Calculated properties

Calculations on germanium(II) telluride (space group Pnma) with r²SCAN+rVV10 yield a mean atomic volume of 28 Å³/atom. Experimentally, GeTe (Fm-3m) has a volume of 26.81 Å³/atom (diffraction).
With a fit to the RPA's screening (on r²SCAN's bands), we obtain for NH4In4IBr4 (space group P-4) a screening parameter μ of 1.15 Å⁻¹.